Hf4CN3 [Pm-3m], Ta_Hf defect (next to 2 C and 4 N), 1 in every 16 substituted | PBEsol | density of electronic states g(E) within roughly 0.4 eV on either side of the Fermi level: 0.282 states/eV per atom
PtAgCu3 [R3m], neutral Pt-on-Ag antisite, 35-atom cell | PBE | density of electronic states g(E) within roughly 0.4 eV on either side of the Fermi level: 0.374 states/eV per atom
HgIn [R-3m], under +2.4% of biaxial strain in the (0001) plane | PBEsol+D3(BJ) | density of electronic states g(E) within roughly 0.4 eV on either side of the Fermi level: 0.424 states/eV per atom
Pb4C3Ge [P-4m2], V_Pb^× defect (next to 4 C), supercell size: 32 atoms | r²SCAN (remark: doubtful) | density of electronic states g(E) within roughly 0.4 eV on either side of the Fermi level: 0.240 states/eV per atom
MoSi7C8 [R3m] | PBEsol | density of electronic states g(E) within roughly 0.4 eV on either side of the Fermi level: 0.121 states/eV per atom
palladium, Co_Pd defect, 1 in every 27 substituted | PBEsol (remark: doubtful) | density of electronic states g(E) within roughly 0.4 eV on either side of the Fermi level: 1.510 states/eV per atom | spin polarization near the Fermi level: -19.42 % | net magnetic moment of the simulation cell (spin only): 7.433 μ_B
titanium tantalum niobium carbide TiTa3NbC5 [R3m] | PW91 | density of electronic states g(E) within roughly 0.4 eV on either side of the Fermi level: 0.310 states/eV per atom
ordered Ge0.75Sn0.25 [C2/m], As_Ge defect (next to 2 Ge and 2 Sn), 1 in every 24 substituted | PBE | density of electronic states g(E) within roughly 0.4 eV on either side of the Fermi level: 0.167 states/eV per atom
intermetallic Fe3Sn [Fm-3m] | PBEsol | density of electronic states g(E) within roughly 0.4 eV on either side of the Fermi level: 0.886 states/eV per atom | spin polarization near the Fermi level: -36.79 % | largest atomic spin magnetic moment: 2.555 μ_B [experiment: Fe3Sn (P63/mmc): ordered moment 2.2 μB (for Fe, saturation magnetisation)]
NbSi3C4 [P3m1], B_C defect (site 2 of 4), 1 in every 16 substituted | LAK | density of electronic states g(E) within roughly 0.4 eV on either side of the Fermi level: 0.254 states/eV per atom
barium indium silicide BaIn4Si3 [P4/mmm] | revPBE | density of electronic states g(E) within roughly 0.4 eV on either side of the Fermi level: 0.482 states/eV per atom
L21 MnCo2Ge | r²SCAN | density of electronic states g(E) within roughly 0.4 eV on either side of the Fermi level: 0.358 states/eV per atom | largest atomic spin magnetic moment: 3.177 μ_B [experiment: ordered moment 3.6 μB (L21, for Mn)]
Si5C [I-4m2], V_C^× defect, supercell size: 54 atoms | GFN1-xTB (tight binding) | density of electronic states g(E) within roughly 0.4 eV on either side of the Fermi level: 0.186 states/eV per atom
zirconium tantalum carbide ZrTaC2 [R-3m], W_Ta defect, 6.25% W-doped | PBEsol (remark: doubtful) | density of electronic states g(E) within roughly 0.4 eV on either side of the Fermi level: 0.306 states/eV per atom
intermetallic MgSc2Ga2 [P4/mbm] | PW91 | density of electronic states g(E) within roughly 0.4 eV on either side of the Fermi level: 0.710 states/eV per atom
Nb2AlC MAX phase [P63/mmc] | PBE | density of electronic states g(E) within roughly 0.4 eV on either side of the Fermi level: 0.381 states/eV per atom